{"compound": "monoclinic Ag2SiS3", "space_group": "P2_1/c", "system": "uniaxial strain ∥ [010]: +3%", "method": "CHGNet 0.3.0 (machine-learned potential)", "atomic volume [Å³ per atom]": 22.4}
{"compound": "monoclinic C5H6O2", "space_group": "P2_1/c", "system": "at 4.5 GPa", "method": "rVV10", "atomic volume [Å³ per atom]": 7.2, "experiment": "C5H6O2 (P21/c) at ambient pressure: volume 9.14 Å³/atom (163 K, diffraction)"}
{"compound": "orthorhombic AgTlMnTe2", "space_group": "F222", "system": "at 1 GPa", "method": "r2SCAN", "atomic volume [Å³ per atom]": 28.3}
{"compound": "tetragonal VRuCo2", "space_group": "P4/mmm", "method": "PET-OMat-S (machine-learned potential)", "atomic volume [Å³ per atom]": 11.8}
{"compound": "rhombohedral Li3TaSSe3", "space_group": "R3m", "method": "PBEsol", "atomic volume [Å³ per atom]": 29.2}
{"compound": "tetragonal Hf4WN4", "space_group": "I4/m", "system": "+3.6% equibiaxial strain in (100)", "method": "r2SCAN", "atomic volume [Å³ per atom]": 12.8}
{"compound": "hexagonal AlB2Sb3", "space_group": "P6_3mc", "method": "MS-B86bl", "atomic volume [Å³ per atom]": 21.9}
{"compound": "Mn5In2Al", "space_group": "I4/mmm", "method": "PBEsol", "atomic volume [Å³ per atom]": 13.8}
{"compound": "monoclinic HfNi3Si4", "space_group": "Pm", "system": "-1.5% equibiaxial strain in (010)", "method": "r2SCAN", "atomic volume [Å³ per atom]": 13.4}
{"compound": "orthorhombic TiCo6Si5", "space_group": "Cmmm", "method": "HSEsol", "atomic volume [Å³ per atom]": 10.6}
{"compound": "rhombohedral PbBeSTe", "space_group": "R3m", "system": "at 0.5 GPa", "method": "PBEsol", "atomic volume [Å³ per atom]": 22.3}
{"compound": "In2Al5P3As4", "space_group": "R3m", "system": "at 4 GPa", "method": "GFN1-xTB (tight binding)", "atomic volume [Å³ per atom]": 21.6}
{"compound": "cubic Rb2LiNiF6", "space_group": "Fm-3m", "system": "spin-restricted", "method": "PBEsol", "atomic volume [Å³ per atom]": 13.2}
{"compound": "orthorhombic GaAl3P2As2", "space_group": "Cmm2", "method": "LDA", "atomic volume [Å³ per atom]": 21.2}
{"compound": "rhombohedral Ag2AlGaO4", "space_group": "R-3m", "method": "HSE06", "atomic volume [Å³ per atom]": 11.5}
{"compound": "MnCo2B4", "space_group": "Immm", "system": "spins 90° spiral", "method": "r2SCAN", "remark": "doubtful", "atomic volume [Å³ per atom]": 7.6}